We ran DFT (r2SCAN) on Mo26Sb in R-3m and found that its volume is 16.0 Å³ per atom.

When Co2Al9 in P21/c is calculated with DFT (r2SCAN), the volume is 14.7 Å³ per atom.

We ran DFT (r2SCAN) on NiHf3S6 in P31m and found that its volume is 19.9 Å³ per atom.

We ran DFT (r2SCAN) on Ba4PdIn2O8 in I4/mmm and found that its volume is 16.9 Å³ per atom.

We ran DFT (r2SCAN) on Li3Cu2Al5S10 in Pna2_1 and found that its volume is 19.2 Å³ per atom.

We ran r2SCAN+U on tetragonal zircon bismuth vanadate and found that its volume is 14.3 Å³ per atom. Experimentally, BiVO4 (I41/amd) has a volume of 14.63 Å³/atom (diffraction).

When GeS in Pbcn is calculated with r2SCAN+rVV10, the volume is 22.3 Å³ per atom. Experiment gives GeS (Pnma) a volume of 20.48 Å³/atom (diffraction).

We ran r2SCAN+rVV10 on In2BiP in I-42d and found that its volume is 31.0 Å³ per atom.

We ran DFT (r2SCAN) on Hg3Ti6N4 in P6_3/mmc and found that its volume is 13.3 Å³ per atom.

We ran r2SCAN+rVV10 on CuAlI4 in I-4 and found that its volume is 35.3 Å³ per atom.

When Cs2CaF4 in I4/mmm is calculated with r2SCAN+rVV10, the volume is 20.9 Å³ per atom.

When KHf2S4 in P2_1/m is calculated with DFT (r2SCAN), the volume is 25.3 Å³ per atom.